DFT results

HSE06 run on Nd4Na5Ge4O16F (I-4, No. 82) finished: ε_∞ = 3.06, refractive index = 1.75, birefringence = 0.023, normal-incidence reflectivity from ε_∞ = 0.074, electronic dipole polarizability = 40.1 Å³ per formula unit
r2SCAN+U and HSE06 run on bismuth iron aluminum oxide (Bi4FeAl7O18) (P2, No. 3) finished: ε_∞ = 3.94, ionic contribution to the dielectric constant = 9.22, refractive index = 1.99, birefringence = 0.070, normal-incidence reflectivity from ε_∞ = 0.109, electronic dipole polarizability = 43.2 Å³ per formula unit
HSE06 run on Tutton salt Tl2Mn(SO4)2·6H2O finished: ε_∞ = 2.58, refractive index = 1.61, birefringence = 0.019, normal-incidence reflectivity from ε_∞ = 0.054, electronic dipole polarizability = 27.5 Å³ per formula unit; vs observed: refractive index = 1.5826 (single crystal, at 656.3 nm, least principal value), size of the birefringence = 0.0223 (monoclinic Tutton's salt, single crystal, at 589 nm)
HSE06 run on copper(II) metavanadate (P-1, No. 2) finished: ε_∞ = 4.48, refractive index = 2.12, birefringence = 0.151, normal-incidence reflectivity from ε_∞ = 0.129, electronic dipole polarizability = 14.2 Å³ per formula unit
HSE06 run on BaNpP2O8 (C2/c, No. 15) finished: ε_∞ = 3.23, refractive index = 1.80, birefringence = 0.124, normal-incidence reflectivity from ε_∞ = 0.081, electronic dipole polarizability = 16.1 Å³ per formula unit
HSE06 run on gadolinium copper iron oxide (GdCu3Fe4O12) (Im-3, No. 204) finished: ε_∞ = 7.74, refractive index = 2.78, birefringence = 0.000, normal-incidence reflectivity from ε_∞ = 0.222, electronic dipole polarizability = 33.2 Å³ per formula unit
r²SCAN run on monoclinic silver monoxide finished: ε_∞ = 19.6, ionic contribution to the dielectric constant = 4.07, refractive index = 4.43, birefringence = 2.189, normal-incidence reflectivity from ε_∞ = 0.399, electronic dipole polarizability = 5.56 Å³ per formula unit
HSE06 run on gallium aluminum phosphide (GaAlP2) (I-42d, No. 122) finished: ε_∞ = 8.03, refractive index = 2.83, birefringence = 0.001, normal-incidence reflectivity from ε_∞ = 0.229, electronic dipole polarizability = 13.7 Å³ per formula unit
r2SCAN+U and HSE06 run on Y2NiPdO6 (P21/c) finished: ε_∞ = 5.86, ionic contribution to the dielectric constant = 9.79, refractive index = 2.42, birefringence = 0.081, normal-incidence reflectivity from ε_∞ = 0.172, electronic dipole polarizability = 16.7 Å³ per formula unit
r2SCAN+U and HSE06 run on manganese tin oxide (Mn3SnO8) (P6_3mc, No. 186) finished: ε_∞ = 5.63, ionic contribution to the dielectric constant = 7.32, refractive index = 2.37, birefringence = 0.437, normal-incidence reflectivity from ε_∞ = 0.166, electronic dipole polarizability = 19.1 Å³ per formula unit
r2SCAN and r2SCAN+rVV10 run on Ga2MgTe2Se2 (P1, No. 1) finished: ε_∞ = 6.88, ionic contribution to the dielectric constant = 2.77, refractive index = 2.62, birefringence = 0.123, normal-incidence reflectivity from ε_∞ = 0.201, electronic dipole polarizability = 31.5 Å³ per formula unit
HSE06 run on magnesium tungsten nitride (Mg3WN4) (Pmn2_1, No. 31) finished: ε_∞ = 4.45, refractive index = 2.11, birefringence = 0.073, normal-incidence reflectivity from ε_∞ = 0.127, electronic dipole polarizability = 13.1 Å³ per formula unit
r2SCAN+U and HSE06 run on CoSbF5 (C2/c, No. 15) (remark: has imaginary modes) finished: ε_∞ = 2.70, refractive index = 1.64, birefringence = 0.115, normal-incidence reflectivity from ε_∞ = 0.059, electronic dipole polarizability = 8.11 Å³ per formula unit, highest polar LO phonon frequency = 586 1/cm
HSE06 run on strontium thioaluminate (Fddd, No. 70) finished: ε_∞ = 4.20, refractive index = 2.05, birefringence = 0.112, normal-incidence reflectivity from ε_∞ = 0.119, electronic dipole polarizability = 20.3 Å³ per formula unit
r²SCAN run on YAg(CO3)2 (C2/c) finished: ε_∞ = 3.12, ionic contribution to the dielectric constant = 5.28, refractive index = 1.77, birefringence = 0.145, normal-incidence reflectivity from ε_∞ = 0.077, electronic dipole polarizability = 12.2 Å³ per formula unit
HSE06 run on lanthanum orthotellurate (P2_12_12_1, No. 19) finished: ε_∞ = 3.64, refractive index = 1.91, birefringence = 0.019, normal-incidence reflectivity from ε_∞ = 0.097, electronic dipole polarizability = 15.2 Å³ per formula unit
HSE06 run on silicon oxide phosphate (R-3, No. 148) finished: ε_∞ = 2.39, refractive index = 1.55, birefringence = 0.024, normal-incidence reflectivity from ε_∞ = 0.046, electronic dipole polarizability = 32.7 Å³ per formula unit
r2SCAN+rVV10 and HSE06 run on RhS2O6F2 (P-1) finished: ε_∞ = 2.58, ionic contribution to the dielectric constant = 1.32, refractive index = 1.60, birefringence = 0.152, normal-incidence reflectivity from ε_∞ = 0.054, electronic dipole polarizability = 12.0 Å³ per formula unit
r2SCAN+U and HSE06 run on NaFe3S2O14H6 (C2, No. 5) finished: ε_∞ = 3.11, ionic contribution to the dielectric constant = 10.5, refractive index = 1.76, birefringence = 0.107, normal-incidence reflectivity from ε_∞ = 0.076, electronic dipole polarizability = 25.3 Å³ per formula unit; vs observed: NaFe3S2O14H6 (natrojarosite, R-3m): refractive index = 1.75 (at 589 nm, along c)
r²SCAN run on wollastonite-type calcium metagermanate finished: ε_∞ = 2.95, ionic contribution to the dielectric constant = 4.72, refractive index = 1.72, birefringence = 0.025, normal-incidence reflectivity from ε_∞ = 0.070, electronic dipole polarizability = 6.81 Å³ per formula unit
PBEsol run on perovskite gadolinium scandium oxide finished: ε_∞ = 5.06, ionic contribution to the dielectric constant = 23.0, refractive index = 2.25, birefringence = 0.063, normal-incidence reflectivity from ε_∞ = 0.148, electronic dipole polarizability = 8.44 Å³ per formula unit; vs observed: GdScO3 (Pnma): refractive index = 2.17 (film, ellipsometry at 400 nm)
r2SCAN+U and HSE06 run on calcium manganese tin oxide (CaMn2SnO6) (R3, No. 146) finished: ε_∞ = 5.92, ionic contribution to the dielectric constant = 8.23, refractive index = 2.43, birefringence = 0.146, normal-incidence reflectivity from ε_∞ = 0.174, electronic dipole polarizability = 17.3 Å³ per formula unit
r2SCAN and r2SCAN+rVV10 run on yttrium tin sulfide (Y2SnS4) (C2/m, No. 12) finished: ε_∞ = 7.20, ionic contribution to the dielectric constant = 35.4, refractive index = 2.68, birefringence = 0.262, normal-incidence reflectivity from ε_∞ = 0.209, electronic dipole polarizability = 29.4 Å³ per formula unit
r2SCAN and r2SCAN+rVV10 run on silver gallium ditelluride (P2_1/c, No. 14) finished: ε_∞ = 10.2, ionic contribution to the dielectric constant = 2.49, refractive index = 3.19, birefringence = 0.311, normal-incidence reflectivity from ε_∞ = 0.273, electronic dipole polarizability = 21.1 Å³ per formula unit; vs observed: AgGaTe2 (I-42d): refractive index = 3 (infrared refractive index), size of the birefringence = 0.017 (at 15000 nm); AgGaTe2 (chalcopyrite, I-42d): electronic permittivity = 11 (along c)
r2SCAN+U and HSE06 run on manganese tantalum oxide (MnTaO5) (Pnma, No. 62) (remark: has imaginary modes) finished: ε_∞ = 4.70, refractive index = 2.17, birefringence = 0.041, normal-incidence reflectivity from ε_∞ = 0.136, electronic dipole polarizability = 14.7 Å³ per formula unit, highest polar LO phonon frequency = 1055 1/cm
r²SCAN run on lithium indium double tungstate (C2/c, No. 15) finished: ε_∞ = 4.36, ionic contribution to the dielectric constant = 10.4, refractive index = 2.09, birefringence = 0.153, normal-incidence reflectivity from ε_∞ = 0.124, electronic dipole polarizability = 17.5 Å³ per formula unit
r²SCAN run on KSn(SO4)F (P-1) finished: ε_∞ = 2.73, ionic contribution to the dielectric constant = 9.93, refractive index = 1.65, birefringence = 0.104, normal-incidence reflectivity from ε_∞ = 0.061, electronic dipole polarizability = 11.6 Å³ per formula unit
HSE06 run on PbBaP2O7 (Pnma, No. 62) finished: ε_∞ = 2.90, refractive index = 1.70, birefringence = 0.007, normal-incidence reflectivity from ε_∞ = 0.068, electronic dipole polarizability = 16.0 Å³ per formula unit
HSE06 run on Be3(AsO4)2·2H2O (C2/c, No. 15) finished: ε_∞ = 2.55, refractive index = 1.60, birefringence = 0.012, normal-incidence reflectivity from ε_∞ = 0.053, electronic dipole polarizability = 15.3 Å³ per formula unit
HSE06 run on MoBa2O3F4 (Cc, No. 9) finished: ε_∞ = 2.97, refractive index = 1.72, birefringence = 0.156, normal-incidence reflectivity from ε_∞ = 0.070, electronic dipole polarizability = 14.8 Å³ per formula unit
HSE06 run on chromium molybdenum oxide (CrMoO4) (I4_1md, No. 109) finished: ε_∞ = 6.43, refractive index = 2.54, birefringence = 0.059, normal-incidence reflectivity from ε_∞ = 0.189, electronic dipole polarizability = 9.78 Å³ per formula unit
HSE06 run on KErP2S7 (P21/c) finished: ε_∞ = 4.41, refractive index = 2.10, birefringence = 0.253, normal-incidence reflectivity from ε_∞ = 0.126, electronic dipole polarizability = 33.7 Å³ per formula unit